Computed values

formula & symmetry & system & functional & remark & energy of formation [eV per atom] & experiment \\
\hline
Ba2CaPbTi4O12 & No. 107 & - & DFT-PBEsol & - & -3.01 & - \\
Sn2W2S4TeSe3 & No. 156 & - & rVV10 & - & -0.24 & - \\
Sn4Te3S3Se2 & - & sheet & DFT (LDA) & doubtful: it includes the strain energy of another functional's geometry & -0.23 & - \\
Ni2TaCo6Al3 & No. 25 & - & DFT-PBEsol & - & -0.27 & - \\
TiMoN & No. 74 & - & DFT-PBEsol & - & -0.96 & - \\
C14 ZrMn2 & - & - & DFT-r2SCAN & doubtful: it includes the strain energy of another functional's geometry & 0.04 & formation enthalpy -66.6 kJ/mol, or -0.2301 eV/atom (high-temperature drop calorimetry) \\
PdNiSi2 & No. 11 & - & DFT-PBE & - & -0.50 & - \\
Y3Sc3FeSb2 & No. 38 & - & DFT-r2SCAN & - & -0.61 & - \\